Computed values

[DFT (PBE)] simple cubic elemental antimony: mean atomic volume = 30.3 Å³ per atom [experimental value: volume 31.55 Å³/atom (diffraction)]
[PET-OMat-S (machine-learned potential)] Pb3HfNb2O9 (space group Cmmm), +0.5% biaxial strain in the (001) plane: mean atomic volume = 14.1 Å³ per atom
[MACE-MPA-0 (machine-learned potential)] HfTiSe4 (space group Cmmm), at 6 GPa: mean atomic volume = 22.9 Å³ per atom
[PET-OMat-S (machine-learned potential)] Na2Mn3VO8 (space group R-3m), at a pressure of 8 GPa: mean atomic volume = 11.1 Å³ per atom
[DFT (PBE)] Rh2CuAl2 (space group P3m1): mean atomic volume = 15.3 Å³ per atom
[PET-MAD-S 1.6+D3(BJ) (machine-learned potential)] GeSiN2O (space group Cm), -1.6% biaxial strain in the (100) plane: mean atomic volume = 12.3 Å³ per atom
[MACE-MPA-0 (machine-learned potential)] Pb2HfTiO6 (space group P4mm): mean atomic volume = 14.0 Å³ per atom
[RPBE] CoAl3 (space group P4/mmm), +2.4% uniaxial deformation along [100]: mean atomic volume = 14.7 Å³ per atom
[DFT (PBE)] TiSi3O8 (space group C2): mean atomic volume = 17.6 Å³ per atom
[r2SCAN meta-GGA] Pt4Pd2GeSi2 (space group Immm): mean atomic volume = 15.8 Å³ per atom
[PBE+D3(BJ)] BiInTa2Se8 (space group P2): mean atomic volume = 24.8 Å³ per atom
[SevenNet-l3i5 (machine-learned potential)] Zn2SbAsO7 (space group C2/m): mean atomic volume = 13.3 Å³ per atom
[DFT (PBE)] zirconium oxide (space group C2/m): mean atomic volume = 15.2 Å³ per atom [experimental value: ZrO2 (P21/c): volume 11.73 Å³/atom (298 K, diffraction)]
[DFT (PBEsol)] CdZnGa4O8 (space group F-43m), +1% uniaxial strain along [001]: mean atomic volume = 11.0 Å³ per atom
[rev-vdW-DF2] Si3CSn2 (space group P3m1), +1.5% biaxial strain in the (0001) plane: mean atomic volume = 21.6 Å³ per atom
[GFN1-xTB (tight binding)] In3AlN4 (space group Pm), +2% uniaxial deformation along [100]: mean atomic volume = 16.2 Å³ per atom
[SevenNet-l3i5 (machine-learned potential)] LiLaRu2O6 (space group P4/mmm): mean atomic volume = 12.3 Å³ per atom
[DFT (PBE)] skutterudite CeRu4P12: mean atomic volume = 15.7 Å³ per atom
[DFT (PBEsol)] trisodium antimonide (space group Pmm2): mean atomic volume = 28.0 Å³ per atom [experimental value: Na3Sb (P63/mmc): volume 29.48 Å³/atom (diffraction)]
[PET-MAD-S 1.6 (machine-learned potential)] NaBeAs (space group P63/mmc): mean atomic volume = 18.7 Å³ per atom [experimental value: volume 18.85 Å³/atom (diffraction)]
[DFT (PBE)] SnSi2Ge3 (space group I-4m2): mean atomic volume = 24.3 Å³ per atom
[PET-OMat-S (machine-learned potential)] K2IBr (space group P4/mmm): mean atomic volume = 42.4 Å³ per atom
[DFT (PBE)] Cu2BC2 (space group I4/mmm): mean atomic volume = 9.9 Å³ per atom
[DFT (PBEsol)] W4GeSi7 (space group Amm2): mean atomic volume = 13.6 Å³ per atom
[DFT (PBE)] NiFe (space group P-6m2), -0.8% uniaxial deformation along [1-100]: mean atomic volume = 11.3 Å³ per atom [experimental value: unstrained NiFe (P4/mmm): volume 11.49 Å³/atom (diffraction)]
[MACE-MPA-0 (machine-learned potential)] Sr2AgTlO4 (space group P4/mmm): mean atomic volume = 19.7 Å³ per atom
[DFT (PBE)] VNiAu (space group Imm2): mean atomic volume = 13.9 Å³ per atom
[MACE-MPA-0 (machine-learned potential)] Li2AuGe (space group F-43m): mean atomic volume = 15.3 Å³ per atom [experimental value: volume 14.68 Å³/atom (diffraction)]
[MACE-MPA-0 (machine-learned potential)] LiNbO3 (space group C2/m): mean atomic volume = 12.7 Å³ per atom [experimental value: LiNbO3 (R3c): volume 10.62 Å³/atom (diffraction)]
[DFT (PBEsol)] In2Ga2SeTe3 (space group Fmm2), (001) biaxial strain, ε = +2.4%: mean atomic volume = 28.3 Å³ per atom
[SCAN] InAlO3 (space group R3m): mean atomic volume = 10.8 Å³ per atom
[SevenNet-l3i5 (machine-learned potential)] Cs2CuInBr6 (space group P4/mmm): mean atomic volume = 33.7 Å³ per atom